Calculations on LiBi4Nb3O14 (space group C2/c) with DD-r²SCANH yield a calculated largest energy gap near the Fermi level of 4.560 eV and a calculated occupied-unoccupied gap of 4.560 eV. Experiment gives LiBi4Nb3O14 (C2/c) a band gap of 3.0 eV (UV-visible spectra).

Calculations on zirconium incorporated on the lanthanum sublattice (Zr_{La}) (next to 4 Ag, 6 La and 4 Zn) in tetragonal AgLa4Zn3 (space group P4/mmm) (substitution level 1/16) with DFT-HSE06 yield an average DOS within approximately ±0.4 eV of the Fermi level of 0.786 states/eV per atom.

With DD-RSH-CAM, we obtain for a neutral nickel vacancy (V_{Ni}) (site 2 of 2) in rhombohedral F3LiNi (space group R-3) (40-atom supercell) a calculated largest energy gap near the Fermi level of 6.921 eV, a calculated occupied-unoccupied gap of 0.000 eV, a net spin magnetic moment per cell of 0.000 μ_B and a largest atomic spin magnetic moment of 1.869 μ_B.

Calculations on Mo substituting for Mg (site 2 of 3) in wadsleyite (Mg2SiO4) (space group Imma) (1 in 16) with r²SCAN+rVV10 yield a net spin magnetic moment per cell of 2 μ_B.

With DFT-HSE06, we obtain for In substituting for Al in HfRh4Zn2Al (space group P4/mmm) (1 in 4) an average DOS within approximately ±0.4 eV of the Fermi level of 0.186 states/eV per atom.

Calculations on tetragonal As2Rh2Y (space group P4/nmm) with OFR2 (remark: doubtful: it includes the strain energy of another functional's geometry) yield an E_form of -0.90 eV per atom.

With DFT-r2SCAN, we obtain for calcium incorporated on the lanthanum sublattice (Ca_{La}) in cubic La4Si3 (space group I-43d) (6.25% Ca-doped) a lattice parameter a of 9.330 Å, a mean dopant–neighbour distance over the 9 closest atoms of 3.385 Å and a lattice volume change on a per-atom basis of -0.549 %.

Calculations on the (110) surface of Ti3Ru (space group Fm-3m) (4.4 Å film) with r²SCAN+SOC yield a WF of 4.06 eV.

With DFT-HSE06, we obtain for orthorhombic Fe2Mn2NiPd (space group Amm2) a magnetic moment of 2.43 μB/atom.

Calculations on the (1 0 0) surface of orthorhombic HfS4Sr2 (space group Pbam) (14.6-Å-thick slab) with DFT-PBEsol yield an ionization potential of 5.06 eV.

With DFT-PBEsol, we obtain for hafnium incorporated on the yttrium sublattice (Hf_{Y}) in rhombohedral CoRu3Y2 (space group R-3m) (12.5% Hf-doped) an average DOS within approximately ±0.4 eV of the Fermi level of 1.108 states/eV per atom, a spin polarisation near the Fermi level of -14.23 %, a net spin magnetic moment per cell of 1.73 μ_B and a largest atomic spin magnetic moment of 0.738 μ_B.

With HSEsol, we obtain for a thin film exposing the (10-10) face of Mn3Sn (film thickness ~9 Å) an average DOS within approximately ±0.2 eV of the Fermi level of 0.463 states/eV per atom, a spin polarisation near the Fermi level of -30.22 % and a largest atomic spin magnetic moment of 3.838 μ_B.

Calculations on the (110) surface of Ni3Te2Se4 (space group C2/m) (7.2 Å film) with DFT-r2SCAN yield an E_surf of 0.71 J/m^2.

With DFT-PBEsol, we obtain for a neutral phosphorus vacancy (V_{P}) (site 1 of 3) in triclinic As5GaIn7P3 (space group P1) (vs. pure elements, 32 atoms/cell) an E_f of 2.35 eV.

With HSE06+D3(BJ), we obtain for orthorhombic Te5Ti (space group Cmcm) a calculated VBM–CBM gap of 0.00 eV.

With r²SCAN+D3(BJ), we obtain for monoclinic CdHgSe4Sn2 (space group Pm) a mixing energy relative to SnHgSe2 and SnCdSe2 in the R3m structure of 0.619 meV per atom.

With DFT (LDA), we obtain for a neutral bromine vacancy (V_{Br}) in trigonal Br6GeSbTl (space group P312) (27-atom supercell) a net spin magnetic moment per cell of 0.999 μ_B and a largest atomic spin magnetic moment of 0.276 μ_B.

With optB88-vdW, we obtain for InAl3As2Sb2 (space group P3m1) (remark: doubtful: it includes the strain energy of another functional's geometry) an E_form of -0.29 eV per atom.

With SOGGA, we obtain for AgAsS (space group Pnma) a calculated occupied-unoccupied gap of 0.000 eV.

Calculations on lead incorporated on the mercury sublattice (Pb_{Hg}) in cinnabar (HgS) (substitution level 1/12) with SevenNet-l3i5 (machine-learned potential) (remark: doubtful: it includes the strain energy of another functional's geometry) yield a ΔE_sub of -0.42 eV.

With BEEF-vdW, we obtain for indium incorporated on the germanium sublattice (In_{Ge}) in hexagonal GeN3Ti4 (space group P6_3/mmc) (25% In-doped) an average DOS within approximately ±0.4 eV of the Fermi level of 0.448 states/eV per atom.

With optB88-vdW, we obtain for tetragonal Ag2BaSb2 (space group P4/nmm) (remark: doubtful: it includes the strain energy of another functional's geometry) an E_form of -0.47 eV per atom.

With rev-vdW-DF2, we obtain for the (1 0 0) surface of monoclinic MoN2Ti3 (space group C2/m) (8.5-Å-thick slab) an average DOS within approximately ±0.2 eV of the Fermi level of 0.703 states/eV per atom.

With r²SCAN+rVV10, we obtain for Pb substituting for Pt in CaPt2O4 (space group P42/mmc) (1 in 8) an average DOS within approximately ±0.4 eV of the Fermi level of 0.614 states/eV per atom.